Q: What does GGA-PBEsol give for V$_3$C in Cmcm (remark: without LO-TO splitting)?
A: The highest zone-center phonon frequency is 619 cm⁻¹.

Q: What does N12 give for a neutral Bi vacancy (6-fold site) in Ba3Sc2Bi4 in C2/m (27-atom cell)?
A: The net spin moment of the cell is 1.012 μB and the largest spin moment on one atom is 0.124 μB.

Q: What does DFT-LDA give for a (100)-cut slab of CaBi$_2$F$_8$ (about 8 Å thick (on the ordered crystal's own axes))?
A: The ionization potential is 8.75 eV.

Q: What does PET-MAD-S 1.6 (machine-learned potential) give for Ti3NbRu4 in P4/mmm (remark: without LO-TO splitting)?
A: The highest zone-center phonon frequency is 338 cm⁻¹.

Q: What does r²SCAN give for a neutral Ca vacancy (site 2 of 2) in CaPtAs in P-6m2 (36-atom cell)?
A: The mean outward shift of the defect site's first shell of neighbours is -0.001 Å and the largest shift of a host atom is 0.060 Å.

Task: estimate the r²SCAN+D3(BJ) result for Y$_2$GaSi$_2$ in Immm.
Answer: density of states within about 0.2 eV of the Fermi level 0.441 states/eV per atom

Q: What does HSE give for an As atom occupying an O lattice site (As$_{O}$) (5-fold site) in Ba$_2$LaNbO$_6$ in C2/m (1 in 24)?
A: The calculated widest gap near the Fermi level is 1.394 eV, the calculated gap between filled and empty levels is 1.368 eV, the net spin moment of the cell is 1 μB and the largest spin moment on one atom is 0.469 μB.

Q: What does r²SCAN give for B2 ZrCo in Pm-3m (remark: not the ground state)?
A: The formation energy is -0.35 eV per atom.
Experimentally, it has a formation enthalpy of -71.6 kJ/mol (298 K, direct synthesis calorimetry).

Task: estimate the r²SCAN result for a neutral Hg-site vacancy (V$_{Hg}$) (site 2 of 3) in Hg$_3$Zn$_3$Se$_2$Te$_4$ in Cm (36-atom cell, from the pure elements).
Answer: formation energy 1.09 eV

Q: What does HSE give for La4PdPS2 in P2/m?
A: The elastic Debye temperature is 273.7 K.

Task: estimate the HSE result for a (1 0 0) slab of Sc$_4$Ru$_3$Fe in I4/mmm (4.5 Å film).
Answer: largest spin moment on one atom 3.213 μB

Q: What does HSE give for a (0 1 0) slab of TbSeO$_3$Cl in Pnma (3.5 Å film)?
A: The largest spin moment on one atom is 5.872 μB.

Q: What does TASK give for an O atom occupying a Cl lattice site (O$_{Cl}$) in Tl$_2$ReCl$_6$ in Fm$\bar{3}$m (1 in 24) (remark: not the ground state)?
A: The net spin moment of the cell is 9.008 μB and the largest spin moment on one atom is 2.720 μB.

Task: estimate the HSE result for a neutral At-site vacancy (V$_{At}$) in a sheet of LaOAt (24-atom cell) (remark: doubtful).
Answer: electron affinity 2.85 eV

Task: estimate the HSE result for Sn$_3$GeTe$_4$ in Amm2.
Answer: calculated band gap 0.00 eV

Task: estimate the TM result for a freestanding sheet of VPtSe3Te in Pm (1 layer).
Answer: density of states within about 0.2 eV of the Fermi level 0.263 states/eV per atom, spin polarisation near the Fermi level 71.68 % and largest spin moment on one atom 1.171 μB

Q: What does GGA-PBEsol give for K$_2$TlVSe$_4$ in I$\bar{4}$2m?
A: The mean electron effective mass is 1.14 electron masses.

Task: estimate the r²SCAN+D3(BJ) result for VAlO$_3$ in P2$_1$/m (remark: not the ground state).
Answer: volume 10.7 Å³ per atom

Q: What does PET-MAD-S 1.6 (machine-learned potential) give for SrAu2SnSe3S in P1?
A: The shear modulus (Hill average) is 8.28 GPa, the Young's modulus (Hill average) is 22.33 GPa, the highest zone-centre vibration of the computed cell is 320.5 cm⁻¹, the Poisson's ratio (Hill average) is 0.348, the longitudinal speed of sound in a polycrystal is 2.340 km/s and the transverse speed of sound in a polycrystal is 1.129 km/s.

Task: estimate the GGA-PBEsol result for a (10-10) film of Zr2NiZn3 (about 9 Å thick (on the ordered crystal's own axes), with Li for the outermost Zn).
Answer: work function 3.54 eV

Task: estimate the HSE12s result for a Se atom occupying a S lattice site (Se$_{S}$) in Cd$_2$Hg$_2$STe$_3$ in R3m (1 in 4).
Answer: calculated gap between filled and empty levels 0.194 eV

Q: What does GGA-PBEsol give for K$_2$CdGeSe$_4$ in I$\bar{4}$2m?
A: The calculated band gap is 1.63 eV.

Q: What does HSE give for LaPtPdAl2 in P4/nmm?
A: The density of states within about 0.2 eV of the Fermi level is 0.571 states/eV per atom.

Task: estimate the SG4 result for AgZn4 in C2/m.
Answer: density of states within about 0.4 eV of the Fermi level 0.283 states/eV per atom